First-principles data

Compound	Symmetry	System	Functional	Remark	Result	lab value
Pt7Zr	No. 225	-	HSE06 hybrid DFT	-	volume 15.7 Å^3/atom	-
ordered Sn0.25Si0.375Ge0.375	No. 8	-	r2SCAN meta-GGA	doubtful	m_e* 0.23 m_e	-
CdCl6Cs2Sr	No. 225	-1.6% (110) biaxial strain	DFT (PBEsol)	-	calculated band gap E_g 4.24 eV	-
ordered Hf0.5Zr1.5Pd	No. 99	-	HSE06 hybrid DFT	-	volume 19.9 Å^3/atom	-
Ga2AlSb2As	Imm2	-	HSE06 hybrid DFT	-	calculated direct band gap 1.400 eV	-
AtO6RbSr2	No. 148	-	DFT-LDA	-	direction-averaged hole mass m_h (harmonic mean) 2.416 m_e	-
Mg3PCl3	Pm-3m	-	HSE06 hybrid DFT	-	calculated band gap E_g 3.29 eV	-
AlIn2PSb2	No. 119	-	r2SCAN meta-GGA	-	direction-averaged hole mass m_h (harmonic mean) 0.122 m_e	-
ordered RbCuS0.5Se0.5	No. 38	lattice fixed to that of Cs2Cu2SSe	r2SCAN+D3(BJ)-ATM	-	static dielectric constant ε_0 8.7	-
SiTiV	No. 139	-	DFT (PBEsol)	-	lowest Γ-point phonon frequency excluding acoustic modes (imaginary reported as negative) 138.7 cm⁻¹; phonon-limited in-plane resistivity ρ_ab at room temperature 33.61 μΩ-cm; ρ_ph(300 K) along c 59.52 μΩ-cm; electron-phonon coupling parameter 0.535; mean free path l_e of conduction electrons at room temperature 3.052 nm	-
AgCuGa2	No. 25	-	r2SCAN meta-GGA	-	D_calc 8.417 g/cm^3; average nearest-neighbor distance 2.680 angstrom; a 2.771 angstrom; b 4.747 angstrom; c-axis lattice parameter 4.663 angstrom; average Ga-site bond length (12 nearest neighbors) 2.793 angstrom	-
ordered CdSnAs0.5P1.5	No. 5	-	mBJ	-	calculated direct band gap 0.994 eV	-
BIn3N3P	No. 156	-	DFT (PBEsol)	-	lowest Γ-point phonon frequency excluding acoustic modes (imaginary reported as negative) 57.38 cm⁻¹	-
AgZn5	No. 123	-	SCAN	-	electronic DOS in a window of about ±0.2 eV centered on the Fermi energy 0.262 states/eV per atom	-
ZrPd3	Pm-3m	-	optB88-vdW	-	volume 16.3 Å^3/atom	ZrPd3 (P63/mmc): volume = 15.74 Å³/atom (diffraction)
HgMn3STe3	No. 5	-	DFT (PBEsol)	-	B_0 42 GPa	-